Calculated properties

We ran PBEsol0 on AgInSSe (space group Cc) (on the lattice of AgGaSSe) and found that its theoretical smallest direct gap is 2.121 eV.
When MoSeTe (space group R3m) (+6.75% shear strain between [1-100] and [11-20]) is calculated with B3LYP, the theoretical smallest direct gap is 2.278 eV.
When CsCl-type CsBr (space group Pm-3m) is calculated with DFT-PBE, the theoretical smallest direct gap is 4.278 eV. In experiments on it, the band gap is 7.3 eV.
We ran HSE06@PBE on InBN2 (space group I-42d) and found that its theoretical smallest direct gap is 2.872 eV.
We ran GW (G₀W₀@PBE) on Ge3Si5 (space group Cm) and found that its theoretical smallest direct gap is 1.289 eV.
When Hg1 Se1 Te2 Zn2 (space group P3m1, trigonal) (pressure: 4 GPa) is calculated with B3LYP, the theoretical smallest direct gap is 0.961 eV.
We ran DFT-PBEsol on AlBN2 (space group R3m) (+0.5% biaxial strain in the (0001) plane) and found that its theoretical smallest direct gap is 3.857 eV.
When Ba1 Hf1 O6 Sr1 Ti1 (space group F-43m, cubic) is calculated with PBEsol+U, the theoretical smallest direct gap is 2.632 eV.
We ran DFT-PBE on wurtzite GaAs (space group P6_3mc, hexagonal) (-1.2% equibiaxial strain in (0001)) and found that its theoretical smallest direct gap is 0.254 eV. When unstrained GaAs (zincblende, F-43m) is measured, the band gap is 1.4 eV.
When hexagonal La2O3 (space group P-3m1) (+3% uniaxial strain along [11-20]) is calculated with HSE06@PBE, the theoretical smallest direct gap is 5.784 eV. In experiments on La2O3 (C-form, Ia-3), the optical gap is 5.6 eV (film, onset of strong absorption, UV absorption edge).
We ran DFT-PBEsol on defect chalcopyrite ZnGa2Se4 (space group I-4) and found that its theoretical smallest direct gap is 1.445 eV. Experiment gives it a band gap of 2.47 eV (powder, 295 K, diffuse reflectance).
We ran WC on SrSc2SnO6 (strontium scandium tin oxide) (space group R32, rhombohedral) and found that its theoretical smallest direct gap is 1.361 eV.